With LDA, we obtain for Cu2ZnGeTe4 [I-4] (+1.6% biaxial strain in the (001) plane, other dimensions held) an E_strain of 5.298 meV/atom and an average in-plane normal stress (+ tensile, − compressive) of 1.951 GPa.
Calculations on Ta4Al3C6 [P63/mmc] with r2SCAN (remark: doubtful: it includes the strain energy of another functional's geometry) yield a formation enthalpy of -0.48 eV/atom.
Calculations on wurtzite GaAs [P63mc] with PBEsol yield a cell volume per atom of 22.7 Å3/atom. As measured, GaAs (F-43m) has a volume of 22.59 Å³/atom (diffraction).
Calculations on NaSb2NbO6 [P4mm] (at 2 GPa) with HSE06@PBE yield a calculated band gap Eg of 1.59 eV.
Calculations on Pb2HfTiO6 [Pmm2] (-0.75% uniaxial strain along [010]) with PBE yield an E_strain of 0.418 meV/atom and an applied uniaxial stress (σ > 0 for tension) of -1.252 GPa.
Calculations on CoNi4Si10 [R-3m] with PBE yield a unit-cell edge length a of 3.831 angstrom, a c-axis length of 46.91 angstrom, a ρ of 4.800 g/cc, an average nearest-neighbor distance of 2.328 angstrom, a d_min(Ni–first shell) of 2.334 angstrom and a maximum first-shell bond length around nickel of 2.393 angstrom.
With LDA, we obtain for WBC [P-6m2] a calculated band gap Eg of 0.00 eV.
Calculations on GeTiCSn [Pmm2] with PBE yield a cell volume per atom of 19.7 Å3/atom.